Computed values

HSE06+D3(BJ) run on triclinic C30H32N2O2 in No. 2, under an applied pressure of 2 GPa (remark: doubtful: the cell isn't fully relaxed) finished: atomic volume = 7.6 Å³ per atom; vs observed: C30H32N2O2 (P-1) at ambient pressure: volume 9.14 Å³/atom (293 K, diffraction)